DFT results

Q: What does r2SCAN meta-GGA give for W2MoSe6 (P-62m)?
A: The effective hole mass mh* along the direction of largest mass is 2.98 m0, the separation ΔE between the top valence band and the next lower band at the hole band edge is 0.00 eV, the closest approach in energy of the next band to the lowest conduction band in the vicinity of the CBM is 0.15 eV, the minimum energy spacing between the highest and second-highest valence bands near the band edge is 0.00 eV and the mean effective mass m* of the heavier charge carrier is 1.04 m0.

Q: What does r2SCAN meta-GGA give for hexagonal KCd(CO3)F (P-6m2, No. 187)?
A: The calculated E_gap is 2.67 eV.
When it is measured, the optical gap is 5.46 eV (powder, UV-vis diffuse reflectance).

Q: What does r2SCAN meta-GGA give for trigonal MgB8O6 (P-3, No. 147)?
A: The net magnetization is 0.00 μB per atom.

Task: estimate the r2SCAN+rVV10 result for orthorhombic SrAuSF (Cmme, No. 67).
Answer: volume per atom 19.3 Å³ per atom

Task: estimate the DFT (PBEsol) result for orthorhombic SrAu (Pnma, No. 62).
Answer: mass per unit volume 8.35 g/cm3 and N(EF) 0.50 per eV per atom

Q: What does r2SCAN+rVV10 give for orthorhombic NaCaSb (Pnma, No. 62)?
A: The electron density-of-states effective mass is 1.69 m0, the electron effective mass in the lightest direction is 0.41 m0, the effective electron mass mn* in the direction of largest mass is 2.56 m0, the splitting between the lowest and next conduction bands at the conduction band minimum is 0.00 eV, the valence-band DOS effective mass is 0.88 m0 and the hole effective mass in the lightest direction is 0.37 m0.

Q: What does r2SCAN meta-GGA give for tetragonal AcVO4 (I41/amd, No. 141)?
A: The net magnetization is 0.00 μB per atom.

Q: What does r2SCAN meta-GGA give for trigonal Nb4Sn2CH (P-3m1, No. 164)?
A: The mass per unit volume is 8.29 g/cm3, the formation energy ΔEcp relative to the most competing phases is 76 meV atom⁻¹, the crystal binding energy relative to isolated atoms is 5.58 eV per atom and the N(EF) is 0.39 per eV per atom.

Task: estimate the r2SCAN, from the Fermi surface result for SnSiP (P-3m1).
Answer: mean plasma energy ħω_p 4.59 eV

Task: estimate the r2SCAN+rVV10 result for vacancy-ordered double perovskite Cs2ZrCl6.
Answer: net magnetization 0.00 μB per atom

Q: What does r2SCAN+rVV10 give for monoclinic Ag3SBr3Cl (C2, No. 5)?
A: The Vzz(Cl) is 33.63 10²¹ V/m², the EFG asymmetry parameter η at Cl is 0.14, the ³⁵Cl nuclear quadrupole resonance frequency is 33.33 MHz and the magnitude of the quadrupole coupling constant (QCC) of ³⁵Cl is 66.44 MHz.

Task: estimate the LDA against the same mixture result for orthorhombic Mo2BC (Cmcm, No. 63) (compare: mixture).
Answer: LDA decomposition energy (compound minus competing-phase mixture) 51 meV atom⁻¹

Task: estimate the PBEsol, Reuss's bound at 300 K result for half-Heusler LiGaSn (F-43m, No. 216).
Answer: PBEsol Reuss bulk modulus KR at 300 K 39.6 GPa

Task: estimate the r2SCAN meta-GGA result for monoclinic Ga4Ge3O12 (C2/m, No. 12) (temperature: 300).
Answer: κL along the highest-κ direction at 300 K (r2SCAN, BTE) 25.72 W/m·K, lattice thermal conductivity along the least conductive direction at 300 K (r2SCAN) 10.00 W/m·K, r2SCAN anisotropy ratio (max/min) of the lattice thermal conductivity κL at 300 K 2.6, κL (avg., isotopically pure, 300 K, r2SCAN-BTE) 16.35 W/m·K, average frequency-normalised phonon broadening at 300 K at the r2SCAN level 1.2 % and ratio of coherence conductivity κc to total lattice thermal conductivity κL at 300 K (BTE with the r2SCAN functional) 3 %

Q: What does time-dependent LDA give for tetragonal HfN2 (I4/mcm, No. 140)?
A: The main peak position of the TDDFT energy-loss function is 26.2 eV.

Q: What does DD-RSH-CAM with spin-orbit coupling give for monoclinic GaSe (C2/m, No. 12)?
A: The calculated E_gap is 1.78 eV.
Experiment gives GaSe (P-6m2) a band gap of 1.99 eV (micro-photoluminescence peak at room temperature).